## Ge, 2D slab
PBE+D3(BJ) results
remark: without LO-TO splitting
ω$_{max}$(Γ): 327 cm-1

## SbGaAl$_2$N$_4$ (space group Pm)
MACE-MPA-0 (machine-learned potential) results
remark: without LO-TO splitting
ω$_{max}$(Γ): 643 cm-1

## VFe$_2$Al (space group Fm-3m)
r²SCAN results
remark: without LO-TO splitting
ω$_{max}$(Γ): 394 cm-1

## TaTe$_2$, 2D slab
PBEsol results
remark: without LO-TO splitting
ω$_{max}$(Γ): 212 cm-1

## Cd$_4$Hg$_2$SSe$_5$ (space group P3m1)
Stillinger-Weber (force field) results
remark: without LO-TO splitting
ω$_{max}$(Γ): 352 cm-1

## Cs$_2$PdF$_6$ (space group Fm-3m)
PET-MAD-S 1.6+D3(BJ) (machine-learned potential) results
remark: without LO-TO splitting
ω$_{max}$(Γ): 592 cm-1

## ZrSi2CGe2 (space group Imm2)
SevenNet-l3i5 (machine-learned potential) results
remark: without LO-TO splitting
ω$_{max}$(Γ): 800 cm-1

## ZrCr$_2$Nb$_2$N$_5$ (space group Imm2)
PET-OMat-S (machine-learned potential) results
remark: not the ground state; without LO-TO splitting
ω$_{max}$(Γ): 568 cm-1

## 1T-HfSe$_2$ (space group P-3m1), ε$_{biax}$ = -4.5% in the (0001) plane
optB86b-vdW results
remark: without LO-TO splitting
ω$_{max}$(Γ): 233 cm-1

## WZ AlAs, ε$_{biax}$ = +1.2% in the (10-10) plane
PBEsol results
remark: without LO-TO splitting
ω$_{max}$(Γ): 351 cm-1
measured: unstrained AlAs (zinc blende, F-43m): highest zone-centre phonon 363 cm⁻¹ (Raman)

## Ag3In (space group P-3m1)
LDA results
remark: without LO-TO splitting
ω$_{max}$(Γ): 193 cm-1

## trigonal Al₂ScYO₆ (space group P3̄m1), cell parameters taken from YLuAl₂O₆
MACE-MPA-0 (machine-learned potential) results
remark: without LO-TO splitting
ω$_{max}$(Γ): 789 cm-1

## HfZrGe$_2$Si$_2$ (space group C2)
MACE-MPA-0 (machine-learned potential) results
remark: without LO-TO splitting
ω$_{max}$(Γ): 267 cm-1

## HfTi$_3$Se$_5$O$_3$ (space group Pmm2)
SevenNet-l3i5 (machine-learned potential) results
remark: without LO-TO splitting
ω$_{max}$(Γ): 696 cm-1

## CuAu-ordered InGaSb$_2$, sheared by +3.6% between the [110] and [001] axes
CHGNet 0.3.0 (machine-learned potential) results
remark: without LO-TO splitting
ω$_{max}$(Γ): 131 cm-1

## AuSn$_2$ (space group Fm-3m)
PBE+D3 results
remark: without LO-TO splitting
ω$_{max}$(Γ): 103 cm-1